Computed values

compound; space group; system; theory; remark; result; experimental value
ordered Hf0.25Zr0.5Ti0.25Si; Pmm2; at 6 GPa; WC; -; density of states within about 0.2 eV of the Fermi energy 0.407 states/eV per atom; -
Ag; -; -1.5% uniaxial strain parallel to [110]; PBEsol; -; "density of states within about 0.2 eV of the Fermi energy 0.262 states/eV per atom; average electron speed at the Fermi level 14.16 10⁵ m/s; elastic strain energy 1.014 meV/atom; uniaxial tensile stress (negative in compression) -1.609 GPa"; -
Ti3VSi2Ge2; Pmmm; at 8 GPa; r2SCAN; -; density of states within about 0.2 eV of the Fermi energy 0.558 states/eV per atom; -
Ni2AgSn; Fm-3m; (110) biaxial strain, ε = +1.2%; PBEsol; -; "density of states within about 0.2 eV of the Fermi energy 0.557 states/eV per atom; average electron speed at the Fermi level 6.247 10⁵ m/s; elastic strain energy 2.928 meV/atom; direction-averaged in-plane stress σip (positive for tension) 2.778 GPa"; -
NbSF2; P4/mmm; under biaxial strain of -4.5% in the (001) plane, other dimensions fixed; revPBE; -; "density of states within about 0.2 eV of the Fermi energy 0.410 states/eV per atom; average electron speed at the Fermi level 5.478 10⁵ m/s; elastic strain energy 75.73 meV/atom; direction-averaged in-plane stress σip (positive for tension) -15.40 GPa"; -
zinc-blende Sn0.5Ge0.5; -; -; r2SCAN; doubtful; density of states within about 0.2 eV of the Fermi energy 0.013 states/eV per atom; -
L10 ZnPd; P4/mmm; -; PBEsol; -; "density of states within about 0.2 eV of the Fermi energy 0.214 states/eV per atom; average electron speed at the Fermi level 10.81 10⁵ m/s"; -
Ag3Cu3Sn2; Pm; -0.75% uniaxial strain parallel to [010]; LDA; -; "density of states within about 0.2 eV of the Fermi energy 0.268 states/eV per atom; elastic strain energy 0.376 meV/atom; uniaxial tensile stress (negative in compression) -0.662 GPa"; -
NbRu; Pm-3m; fixed HfRu cell; LDA; -; "density of states within about 0.2 eV of the Fermi energy 1.763 states/eV per atom; average electron speed at the Fermi level 2.816 10⁵ m/s"; -
Os; P6_3/mmc; -; r2SCAN; -; "density of states within about 0.2 eV of the Fermi energy 0.561 states/eV per atom; average electron speed at the Fermi level 8.152 10⁵ m/s; melting temperature 3133 K"; melting point 3306 K (CRC Handbook value)
LiCd; P4/mmm; fixed LiZn cell; PBE+D3(BJ); -; "density of states within about 0.2 eV of the Fermi energy 0.248 states/eV per atom; average electron speed at the Fermi level 12.26 10⁵ m/s"; -
TaMn3Zn4; Cmmm; (100) biaxial strain, ε = +1.5%; PBEsol; -; "density of states within about 0.2 eV of the Fermi energy 0.623 states/eV per atom; spin polarisation of the electronic states near the Fermi level -17.92 %; largest atomic spin magnetic moment 2.856 Bohr magnetons; elastic strain energy 1.275 meV/atom; direction-averaged in-plane stress σip (positive for tension) 0.920 GPa"; -
Nb4MoN5; R-3m; at 20 GPa; revPBE; doubtful; density of states within about 0.2 eV of the Fermi energy 0.456 states/eV per atom; -
Ge2SbGaTe5; P3m1; at 1 GPa; rSCAN; -; density of states within about 0.2 eV of the Fermi energy 0.240 states/eV per atom; -
α-Sn; -; -; r2SCAN; -; "density of states within about 0.2 eV of the Fermi energy 0.029 states/eV per atom; G_VRH 25.39 GPa; Young's modulus (Voigt–Reuss–Hill average) 63.77 GPa; elastic tensor component C11 67.52 GPa; elastic tensor component C12 31.60 GPa; elastic tensor component C44 32.01 GPa"; "C11 69 GPa (semiconducting form), C12 29 GPa (diamond), C44 36.2 GPa (gray tin); Sn (I41/amd): shear modulus 20 GPa, Young's modulus 55 GPa (298 K)"
Na4PtO4; I4/m; -; revPBE; -; density of states within about 0.2 eV of the Fermi energy 1.051 states/eV per atom; -